DFT results

Within DFT-r2SCAN, a neutral Ta vacancy in HfTaAl4 (space group F-43m) (24-atom cell) is found to have a mean outward displacement of first-shell atoms from the defect site of 0.026 Å and a largest displacement of a host atom of 0.047 Å.
The neutral H interstitial (H_{i}) in cubic Sr3AlO (space group Pm-3m, No. 221) (40-atom cell, μ_i = μ_i(pure element)) was studied in DFT-r2SCAN, where its formation energy E_f equals -0.7 eV.
Within DFT-HSE06, orthorhombic AlIn3PAsSb2 (space group Amm2, No. 38) is found to have an atomic volume of 29 Å³/atom.
Within BLYP, rhombohedral TaNb5Co7 (space group R3m, No. 160) is found to have a mean density of states in a window of roughly ±0.4 eV centred on E_F of 1.278 states/eV per atom.
Within DFT-r2SCAN, a P-for-As substitution (PAs) in rhombohedral Sc8CAs3S3 (space group R-3m, No. 166) (site fraction 1/6) is found to have a cell length a of 7.417 Å, a unit-cell parameter c of 18.35 Å, an average nearest-neighbor distance at the 6-coordinate dopant site of 2.601 Å and a relative variation of the volume per atom of -0.672 %.
Within DFT-HSE06, a Cd-for-Bi substitution (CdBi) in a sheet of Bi2In2Sb2Te9 (site fraction 1/4) (remark: doubtful) is found to have a work function φ of 5.4 eV.
1T-NbTe2 was studied in DFT-r2SCAN, where its mean density of states in a window of roughly ±0.2 eV centred on E_F equals 0.614 states/eV per atom and its Fermi velocity averaged over the Fermi surface equals 4.640 10⁵ m/s.
Within DFT-PBEsol, the monoclinic BaAg2SiS2Te2 (100) surface (space group C2, No. 5) (17.8 Å thick layer) (remark: doubtful: the cells may differ in a second way, such as a distortion that only some of them made, so their differences needn't come from the stated change) is found to have an electron affinity χ of 4.1 eV.
the tetragonal V7Rh (100) surface (space group I4/mmm, No. 139) (4.2 Å thick layer) was studied in DFT-r2SCAN, where its work function φ equals 4.6 eV.
Within DFT-HSE06, the tetragonal Co2CuAl3 (110) surface (space group P4/mmm, No. 123) (10.0 Å thick layer) (remark: doubtful) is found to have a work function φ of 4.8 eV.
Within DFT-r2SCAN, the (100) surface of Tl2TiO3 (space group Pnma) (12.6 Å film) is found to have an ionisation energy of 5.3 eV.
Within DFT-r2SCAN, the (100) surface of PtPd3Ni4 (space group I4/mmm) (3.8 Å film) is found to have a mean density of states in a window of roughly ±0.2 eV centred on E_F of 0.883 states/eV per atom, a spin polarization near the Fermi level of -64.12 % and a maximum site-projected spin moment of 1.128 Bohr magnetons.
monoclinic Cu3SbTeSe3 (space group Cm, No. 8) was studied in PET-OMAD-S (machine-learned potential), where its transverse acoustic velocity v_T in polycrystalline form equals 1.728 km/s and its Θ_D (elastic) equals 202.9 K.
orthorhombic Ir3RhSn2 (space group Pmn2_1, No. 31) was studied in DFT-HSE06, where its mean density of states in a window of roughly ±0.4 eV centred on E_F equals 0.393 states/eV per atom and its alloy formation enthalpy from the Pnma parent compounds Rh2Sn and Ir2Sn equals 3.618 meV/atom.
The (010) surface of La5NiTe2 (space group Pbam) (6.3 Å film) was studied in DFT-r2SCAN, where its mean nearest-neighbor separation equals 2.937 Å, its distance between the top and bottom atomic planes of the slab equals 4.610 Å and its shortest interatomic distance d_min equals 2.574 Å.
A neutral Sc-on-Mg antisite (ScMg) in tetragonal MgScPd6 (space group P4/mmm, No. 123) (32-atom supercell) was studied in DFT-PBEsol, where its mean density of states in a window of roughly ±0.4 eV centred on E_F equals 0.788 states/eV per atom.
Within DFT-r2SCAN, a Ga-for-Sn substitution (GaSn) (11-fold site) in orthorhombic Sr3Sn5 (space group Cmcm, No. 63) (site fraction 1/20) is found to have a mean density of states in a window of roughly ±0.4 eV centred on E_F of 0.384 states/eV per atom.
Within DFT-HSE06, a Nb-for-Hf substitution (NbHf) in cubic HfAuCu4 (space group F-43m, No. 216) (site fraction 1/4) is found to have a mean density of states in a window of roughly ±0.4 eV centred on E_F of 0.346 states/eV per atom.
CaCu3O4 (space group Cmmm) was studied in DFT-PBEsol (remark: doubtful), where its G_H equals 42.16 GPa, its Young's modulus (Voigt–Reuss–Hill average) equals 111.8 GPa and its Poisson's ratio (Voigt–Reuss–Hill average) equals 0.326.
Within DFT-HSE06, the tetragonal Ag2CdI4 (101) surface (space group I-42m, No. 121) (11.3 Å thick layer) is found to have an ionisation energy of 6.8 eV.
Within SevenNet-0 (machine-learned potential), Ba3Ta2CrO9 (space group P-3m1) is found to have an atomic volume of 14 Å³/atom.
Within r2SCAN+D3(BJ)+SOC, Sb substituting for Se in Zn4S3Se (space group P63mc) (1 in 6) (remark: doubtful: it includes the strain energy of another functional's geometry) is found to have an energy of substitution of 2.8 eV.
Within DFT-r2SCAN, a neutral N vacancy defect (VN) in hexagonal NbMo3C2N2 (space group P-6m2, No. 187) (32-atom supercell) is found to have a mean outward displacement of first-shell atoms from the defect site of 0.060 Å and a largest displacement of a host atom of 0.115 Å.
Within DFT-r2SCAN, the tetragonal Ti5Ni3 (110) surface (space group P4/mmm, No. 123) (10.5 Å thick layer) is found to have a specific surface energy of 2.0 J m-2.
Zn substituting for Nb in NbAu2 (space group P6/mmm) (1 in 9) was studied in DFT-PBEsol (remark: doubtful), where its energy of substitution equals 1.1 eV.
the trigonal La2Pt3PdSn2 (11-20) surface (space group P3m1, No. 156) (9.2 Å thick layer) was studied in DFT-r2SCAN, where its specific surface energy equals 1.1 J m-2.
the monoclinic Ba2InPbP (010) surface (space group P2_1/m, No. 11) (4.7 Å thick layer) was studied in DFT-HSE06 (remark: doubtful: this k-mesh is coarse for a metal), where its electron affinity χ equals 1.9 eV.
A neutral H vacancy defect (VH) in orthorhombic CsAlH2 (space group Cmcm, No. 63) (64-atom supercell) was studied in SCAN+rVV10, where its theoretical maximum gap around the Fermi energy equals 0.977 eV and its theoretical energy gap between occupied and unoccupied states equals 0.977 eV.
Within DFT-r2SCAN, tetragonal SrCaTi2O6 (space group I-42m, No. 121) is found to have a cell length a of 5.442 Å and a unit-cell parameter c of 7.842 Å.
Within AM05, Mg5Sb (space group Cmmm) is found to have a mean density of states in a window of roughly ±0.4 eV centred on E_F of 0.402 states/eV per atom.
Within DFT-r2SCAN, trirutile Li2GeF6 is found to have an atomic volume of 10 Å³/atom. Experimentally, Li2GeF6 (P321) has a volume of 10.48 Å³/atom (diffraction).
Within DFT-PBEsol, Cl substituting for B (9-fold site) in Ba2Pd5B4 (space group C2/m) (1 in 12) is found to have a mean density of states in a window of roughly ±0.4 eV centred on E_F of 0.288 states/eV per atom.